Co$_2$C (Pnnm)
functional: PET-OMAD-S (machine-learned potential)
volume: 8.8 Å³ per atom
observed: volume = 9.38 Å³/atom (diffraction)

As$_2$AlN$_3$ (R3)
functional: GGA-PBEsol
N(E) within ~0.4 eV of E$_F$: 0.286 states/eV per atom

Y$_3$TlZnP$_4$ (P$\bar{4}$3m), +1.6% biaxial strain in the (001) plane
functional: GGA-PBE
static k value: 12.4

wurtzite InP, +4.5% uniaxial strain along [0001]
functional: GGA-PBEsol
remark: doubtful: the gap is so narrow that the bands may be inverted
m$_e$*: 0.03 mₑ
observed: InP (P63mc): electron mass = 0.078 m_e (nanostructure, along c, magneto-photoluminescence up to 29 T)

CuBiCl$_4$, atomically thin sheet
functional: HSE06
ionization potential: 6.20 eV

WMo3S8 (Pmm2), -1% biaxial strain in the (010) plane
functional: HSE06@PBE
calculated band-gap energy: 1.28 eV

3C-SiC, +2% biaxial strain in the (111) plane
functional: PET-OMat-S (machine-learned potential)
volume: 10.9 Å³ per atom
observed: unstrained SiC (F-43m): volume = 10.35 Å³/atom (diffraction)

AgS3 (Im-3m)
functional: GGA-PBE
lowest zone-center optical phonon frequency (negative if imaginary): 112.3 1/cm

TiNbSi$_4$ (F222), +1.6% uniaxial strain along [100]
functional: GGA-PBEsol
a-axis lattice constant: 4.853 Å
unit-cell parameter b: 8.236 Å
lattice constant c: 8.555 Å
crystal density: 4.917 g/cm^3
mean NN distance: 2.538 Å
shortest Si nearest-neighbour distance: 2.522 Å

ordered GeS$_{0.5}$Se$_{0.5}$, atomically thin sheet, +2.4% biaxial strain in its plane
functional: GGA-PBEsol
remark: doubtful
m$_e$*: 0.23 mₑ

Al4P3N (P-43m)
functional: GFN1-xTB (tight binding)
remark: without LO-TO splitting
highest phonon wavenumber at q = 0 (without LO–TO splitting): 383 1/cm

ordered CdS$_{0.25}$Se$_{0.5}$Te$_{0.25}$ (P3m1), +1.5% biaxial strain in the (0001) plane
functional: GGA-PBE
E(ε) − E(0): 2.845 meV per atom
average in-plane stress (σ$_{xx}$ + σ$_{yy}$)/2 (tensile > 0): 1.082 GPa